First-principles data

[r2SCAN+rVV10] potassium titanium telluride KTi5Te10 [P-1]: crystal density = 4.78 g cm⁻³, signed distance to the hull of all other phases (positive above) = 24 meV atom⁻¹, E_coh = 4.02 eV atom⁻¹, density of states at the Fermi level = 0.43 per eV per atom
[DFT (r2SCAN)] Ca2SnO4 [Pbam], interstitial Ca (remark: with the framework broken): E_b of one added Ca atom = -1.19 eV
[DFT (r2SCAN)] NiAs-type aluminum phosphide [P63/mmc], He_i center: E_b of one added He atom = -2.21 eV, excess volume of the cell with one added He atom over the pristine cell = 7.1 Å³, change in total cell magnetisation on addition of one helium atom = 0.00 μB
[DFT (r2SCAN)] sodium indium tungstate (NaInW2O8) [P2/c]: crystal density = 7.10 g cm⁻³, signed distance to the hull of all other phases (positive above) = -31 meV atom⁻¹, E_coh = 5.78 eV atom⁻¹ [measured: density = 7.13 g/cm³]
[DFT (r2SCAN)] intermetallic ThFeAl4 [Cmcm]: volume per atom = 18.3 A^3/atom
[DFT (r2SCAN)] Sr2CuAl7 [P-4m2]: shear modulus μ = 35 GPa, elastic modulus = 89 GPa
[r2SCAN+rVV10] Cu(NH3)2(C2N3)2 [P21/c] (remark: the magnetic order is undecided): site magnetic moment (max.) = 0.67 μB, saturation magnetization = 0.06 T, energy by which FM order is favored over the best competing order = 0.0 meV per magnetic atom
[r2SCAN+rVV10] strontium gallium arsenide SrGa2As2 [P2/m]: volume per atom = 24.1 A^3/atom
[r2SCAN+rVV10] calcium zinc oxide CaZnO2 [Pnma]: crystal density = 4.86 g cm⁻³, signed distance to the hull of all other phases (positive above) = 24 meV atom⁻¹, E_coh = 4.85 eV atom⁻¹
[r2SCAN+rVV10] BaMg2 [P63/mmc], neutral Mg vacancy: total magnetic moment change ΔM upon vacancy formation = 0.00 μB
[HSE06+D3] Na2GeTeO6 [P-31c]: calculated smallest valence-to-conduction band separation at the same k-point = 5.27 eV, calculated E_g (with SOC) = 5.20 eV, crystal density = 4.91 g cm⁻³, signed distance to the hull of all other phases (positive above) = -53 meV atom⁻¹
[DFT (r2SCAN)] uranium gallium germanide UGaGe2 [P4/mmm]: ΔH_f = -0.37 eV atom⁻¹
[hybrid DFT (HSE06)] Ag2PbP2O7 [P-1]: ΔH_f = -1.67 eV atom⁻¹
[DFT-LDA] Pt9Zn2Sb [P4/mmm], interstitial P: E_b of one added P atom = -0.58 eV, excess volume of the cell with one added P atom over the pristine cell = 24.2 Å³, change in total cell magnetisation on addition of one phosphorus atom = 0.00 μB
[r2SCAN+U] zircon-type yttrium chromate(V): magnetization M = 0.17 μB/atom
[DFT (r2SCAN)] intermetallic Mn5Ga6 [C2/m]: shear modulus μ = 48 GPa, elastic modulus = 121 GPa
[DFT (r2SCAN)] TiGaSbO6 [P42nm]: ΔH_f = -2.29 eV atom⁻¹
[hybrid DFT (HSE06)] rhombohedral lead zirconate [R3m]: calculated E_gap = 4.18 eV
[the study of a defect (r2SCAN+rVV10, against HSE06's band edges)] Ag2CdGeTe3Se [Cm], interstitial Cu: ΔE_f of the defect at midgap under optimal growth conditions for its formation = 0.90 eV, energy to form the interstitial from its elemental reservoir at a mid-gap Fermi level = 0.63 eV
[DFT (r2SCAN)] calcium gallium tin oxide Ca3Ga2Sn3O12 [I41/acd]: crystal density = 5.22 g cm⁻³, signed distance to the hull of all other phases (positive above) = 10 meV atom⁻¹, E_coh = 5.19 eV atom⁻¹
[r2SCAN+U] double perovskite barium nickel tungstate, (111) surface (remark: with the H2O split): energy of adsorption of H2O at a metal or metalloid ion site = -1.62 eV
[r2SCAN+D4] UBr3F [C2/m]: incompressibility = 12 GPa
[DFT (r2SCAN)] hafnium zinc nitride Hf4ZnN2 [R-3m]: ΔH_f = -1.19 eV atom⁻¹
[DFT (PBEsol)] lanthanum nickel oxide LaNiO3 [R-3c] (remark: the magnetic order is undecided): site magnetic moment (max.) = 0.12 μB, saturation magnetization = 0.03 T, absolute value of the spin polarization at E_F = 21 %, energy by which FM order is favored over the best competing order = 1 meV per magnetic atom
[DFT (r2SCAN)] strontium cyanate (SrC2O2N2) [R3c]: magnetization M = 0.00 μB/atom
[r2SCAN+rVV10] BiAg2SbSe4 [I-4m2]: ΔH_f = -0.24 eV atom⁻¹
[r2SCAN+rVV10] intermetallic PrCuGa3 [I4mm]: volume per atom = 18.4 A^3/atom [measured: volume = 18.58 Å³/atom (293 K, diffraction)]
[DFT (r2SCAN)] spinel cadmium aluminate, (100) surface, another cut (remark: may be polar): specific surface energy = 1.84 J m-2
[DFT (r2SCAN)] YZr5N4 [C2/m]: incompressibility = 178 GPa
[DFT (r2SCAN)] Ba2Cu6As3 [C2/m]: volume per atom = 20.6 A^3/atom
[DFT (PBEsol)] C40 tantalum digermanide, (10-10) surface: specific surface energy = 1.82 J m-2
[r2SCAN+rVV10] intermetallic Ti5CuSn3 [P63/mcm]: site magnetic moment (max.) = 0.63 μB, saturation magnetization = 0.17 T, absolute value of the spin polarization at E_F = 9 %, energy by which FM order is favored over the best competing order = 6 meV per magnetic atom